| Crystal | Space group | lab value | Method | Remark | E_form [eV per atom] |
|---|---|---|---|---|---|
| SrAg₂Al₂ | I4/mmm | - | MS-PBEl | doubtful: it includes the strain energy of another functional's geometry | -0.28 |
| Ta₂O₅ | Cmmm | Ta2O5 (β): formation enthalpy = -3.029 eV/atom (powder, 298.15 K, combustion bomb calorimetry) | r2SCAN | - | -3.07 |
| In3GaSb4 | P-4m2 | - | LDA | - | -0.11 |
| KMgAgTe₂ | I4̄m2 | - | PBEsol | - | -0.73 |
| BaSr₂Hf₃O₉ | P4/mmm | - | LDA | doubtful: it includes the strain energy of another functional's geometry | -3.68 |
| Nb₂Ru₂CN | Imm2 | - | mBEEF | doubtful: it includes the strain energy of another functional's geometry | -0.15 |
| ZrV2N | P4/nmm | - | SevenNet-l3i5 (machine-learned potential) | - | -0.74 |
| Zn₃BiI₃ | Pm | - | PBEsol | - | -0.40 |
| B2 PdCu | Pm-3m | formation enthalpy = -0.131 eV/atom | rSCAN | - | -0.13 |
| Zr₃Se₃S₂Te | P1 | - | r2SCAN | doubtful: it includes the strain energy of another functional's geometry | -1.57 |
| SnSeS₄ | P2/m | - | r2SCAN+rVV10 | - | -0.17 |
| CsLuO2 | P63/mmc | - | rMS-RPBEl | - | -2.41 |
| Lu₂Ga₂P₂SbAs | P2 | - | r2SCAN | - | -0.60 |
| Hf₃ZrS₂Se₄Te₂ | Cm | - | rVV10 | - | -1.25 |
| InScY₄Sb₆ | Cm | - | MS-B86bl | doubtful: it includes the strain energy of another functional's geometry | -0.71 |
| ordered ZnS₀.₈Te₀.₂ | R3m | - | r2SCAN+D4 | doubtful: it includes the strain energy of another functional's geometry | -0.88 |
| LiAg3TiSeS3 | R3m | - | PBEsol | - | -0.68 |
| VGaO₃ | R3̄ | - | r2SCAN | - | -2.33 |
| MgZnSSe | P4̄m2 | - | N12 | - | -0.90 |
| SrAu₂GaSn | I4̄m2 | - | r2SCAN | - | -0.56 |
| ordered Zn₀.₇₅Cd₀.₂₅Sb₂ | P1 | - | PET-OMat-S (machine-learned potential) | - | 0.00 |
| Pt₇Cu | Fm3̄m | - | BEEF-vdW | - | -0.07 |
| Tl2HSBr | P4mm | - | r2SCAN+SOC | - | -0.53 |
| Mg3Al2O6 | R3m | - | LDA | doubtful: it includes the strain energy of another functional's geometry | -2.94 |